Simulation summary

HgCd2SSe2 (space group Imm2), (100)-oriented surface, 6.4-Å-thick slab
functional: PBE+D3(BJ)
calculated band gap: 1.2 eV

YFe2Si2 (space group I4/mmm), (100) surface, 5.9 Å film
functional: revPBE
remark: doubtful
DOS within ~0.2 eV of EF: 1.215 states/eV per atom

Sc5AlN6 (space group P2/m), neutral Sc vacancy (site 2 of 3), 24-atom cell, from the pure elements
functional: SCAN
remark: doubtful: it includes the strain energy of another functional's geometry
defect formation enthalpy ΔHf: 10.3 eV

Ru2VTa (space group P4/mmm), (110)-oriented surface, 10.3-Å-thick slab
functional: DFT (r2SCAN)
DOS within ~0.2 eV of EF: 0.955 states/eV per atom

GaLiCs2H4F2 (space group C2/m), Sn on the Ga site (Sn_Ga), 1 of 4 replaced
functional: DFT (PBEsol)
cell length a: 10.77 Å
lattice parameter b: 6.047 Å
c lattice constant: 5.073 Å
⟨d⟩ from the doped site to its 4 NNs: 1.976 Å
relative variation of the volume per atom: 4.284 %

ordered Mg0.5Cd0.5Se (space group R3m), (11-20)-oriented surface, 8.5-Å-thick slab
functional: DFT (PBEsol)
surface energy per unit area: 0.4 J m⁻²

Al2CoMn, (110) slab, film thickness ~8 Å
functional: optB86b-vdW
magnetization M: 0.7 μB/atom

CoNi2Cu2 (space group I4/mmm), (110) surface, 7.0 Å film
functional: MACE-MPA-0 (machine-learned potential)
surface energy per unit area: 2.1 J m⁻²

Mg2CaSb2 (space group P-3m1), (0001)-oriented surface, 22.4-Å-thick slab
functional: r2SCAN+rVV10
CBM depth below vacuum: 2.6 eV

TiHfCN (space group P4/mmm)
functional: PET-MAD-S 1.6 (machine-learned potential)
B0: 258 GPa

lithium hydroxide (space group P4/nmm), free-standing 2D crystal, 1-layer
functional: r2SCAN+D3(BJ)
cleavage energy Ecl: 0.4 J m⁻²

In3AsSb2 (space group P3m1), neutral Sb-on-As antisite defect (Sb_As), 24-atom simulation cell
functional: DFT (PBEsol)
remark: doubtful
DOS within ~0.4 eV of EF: 0.052 states/eV per atom

sodium lanthanum oxide (space group I41/amd), (110)-oriented surface, 8.5-Å-thick slab
functional: PBE+D3
calculated smallest valence-to-conduction band gap at the same k-point: 1.644 eV

CoTiSi (space group Pnma)
functional: DFT (PBE)
heat of formation: -0.8 eV per atom

α-quartz SiO2 (space group P3221), (0001) surface, 9.1 Å film
functional: SevenNet-l3i5+D3(BJ) (machine-learned potential)
surface energy per unit area: 2.4 J m⁻²
experiment: SiO2 (quartz, P3121): mean surface energy = 0.78 J/m² (powder)

PdPtFe2 (space group Pmmm)
functional: EAM (force field)
remark: without LO-TO splitting
maximum zone-center phonon frequency (no LO-TO splitting): 244 cm-1

ordered TiSi0.5Ge0.5 (space group Pmmm)
functional: DFT (PBE)
DOS within ~0.4 eV of EF: 0.661 states/eV per atom

ordered WSi0.5Ge0.5 (space group Pmm2)
functional: DFT (PBE)
DOS within ~0.4 eV of EF: 0.362 states/eV per atom

α-tin monosulfide
functional: DFT (r2SCAN)
calculated band gap: 0.9 eV
experiment: band gap = 1.01 eV (powder, diffuse reflectance spectroscopy)

CrTiH (space group Amm2), (010)-oriented surface, 8.0-Å-thick slab
functional: DFT (PBEsol)
remark: doubtful
calculated band gap: 0.0 eV

TlLi3Te3 (space group Pm-3m)
functional: revTPSS
remark: doubtful
DOS within ~0.4 eV of EF: 0.339 states/eV per atom

SnHfS4 (space group P-3m1), Fe on the Hf site (Fe_Hf), 1 of 4 replaced
functional: rev-vdW-DF2
energy of substitution: 5.0 eV

Ge4BiSb3Te10 (space group Pm)
functional: DFT (r2SCAN)
heat of formation: -0.1 eV per atom

aluminum nitride, (10-10)-oriented surface, 8.0-Å-thick slab
functional: MEAM (force field)
surface energy per unit area: 1.6 J m⁻²

NbTiSi4 (space group Amm2)
functional: DFT (PBE)
DOS within ~0.4 eV of EF: 0.401 states/eV per atom

ordered Mg0.5Zn0.5O (space group P3m1)
functional: DFT-LDA
calculated maximum gap around the Fermi energy: 1.296 eV
calculated E_gap (HOMO-LUMO): 1.296 eV
experiment: Mg0.5Zn0.5O (alloy): band gap = 4.5 eV (film, metastable solid solution)

ReAgLiI6 (space group R3), free-standing 2D crystal, 1-layer
functional: DFT (r2SCAN)
magnetization M: 0.3 μB/atom

BaSrF2I2 (space group P21/m)
functional: SevenNet-0 (machine-learned potential)
heat of formation: -2.9 eV per atom

Cs4LiFeBr8 (space group P4/mmm), neutral Cs vacancy, 28-atom cell
functional: DFT (PBEsol)
mean radial displacement of the defect's first coordination shell (positive outward): 0.104 Å
largest displacement of a host atom: 0.231 Å

Zn2CdSSe2 (space group Cm), (010)-oriented surface, 6.1-Å-thick slab
functional: PET-OMAD-S (machine-learned potential)
surface energy per unit area: 0.4 J m⁻²

In4AlN5 (space group C2/m)
functional: PET-OMat-S (machine-learned potential)
remark: without LO-TO splitting
maximum zone-center phonon frequency (no LO-TO splitting): 564 cm-1

ordered Hf0.25Zr0.75O2 (space group Amm2)
functional: HSE06@PBE
calculated maximum gap around the Fermi energy: 6.166 eV
calculated E_gap (HOMO-LUMO): 6.166 eV